formula, symmetry, functional, result, expt.
O2Rb2, Immm, DFT (r2SCAN), calculated least direct gap 2.35 eV, -
Ba2Cl6Sr, P-62m, hybrid DFT (HSE06), calculated band gap 5.65 eV, -
BrLuO, P4/nmm, HSEsol, volume 19.8 Å³/atom, "volume = 19.73 Å³/atom (293 K, diffraction)"
AcNO4, Pmmn, r2SCANh, calculated least direct gap 3.83 eV; density 6.08 g/cm³; energy above competing phases -51 meV/atom, -
UNb5B4, P4/m, DFT (PBE), energy of formation -0.39 eV/atom, -
BiCl3, Cmcm, DFT (r2SCAN), volume 26.4 Å³/atom, BiCl3 (Pna21): volume = 27.58 Å³/atom (diffraction)
cubic CdO2, -, r2SCAN+rVV10, bulk modulus 132 GPa, -
BiClF8, P2/c, r2SCAN+D4, net moment 0.00 μB/atom, -